Calculated properties

formula  symmetry  method  second-order elastic constant C33 [GPa]  second-order elastic constant C44 [GPa]  second-order elastic constant C66 [GPa]  experiment
cubic boron nitride  F-43m, no. 216  r2SCAN+D4  832  474  474  C44 480 GPa (cubic)
fcc iridium  -  r2SCAN+D3  655  289  289  C44 256 GPa (fcc, 298 K)
rocksalt stannous telluride  Fm-3m, no. 225  BEEF-vdW  104  15.8  15.8  C44 9.7 GPa (rock salt, 293 K)
zinc-blende CdTe  F-43m  vdW-DF3-opt2  49.2  18.4  18.4  C44 19.94 GPa (zincblende, 298 K)
zircon-type lutetium(III) phosphate  I41/amd, no. 141  BLYP  350  74.0  24.2  C33 382 GPa (Brillouin scattering), C44 84.6 GPa (Brillouin scattering), C66 21.7 GPa (Brillouin scattering)
GdB6  Pm-3m  vdW-DF2  436  57.9  57.9  C44 42 GPa (single crystal, 200 K, ultrasonic)
rock-salt BaSe  Fm-3m  revTPSS  87.6  15.4  15.4  -
monoclinic calcium gadolinium oxoborate  Cm, no. 8  revPBE  144  29.9  46.9  -
tetragonal zirconium silicon sulfide  P4/nmm, no. 129  rev-vdW-DF2  223  87.9  130  -
chromium germanium carbide MAX phase  -  LDA  392  97.6  89.0  -
MAX-phase Ti2AlN  -  HSE06+D3  357  162  157  -
rocksalt vanadium(III) nitride  -  RPBE  509  122  122  VN (Fm-3m): C44 133 GPa (film, line-focus acoustic microscopy)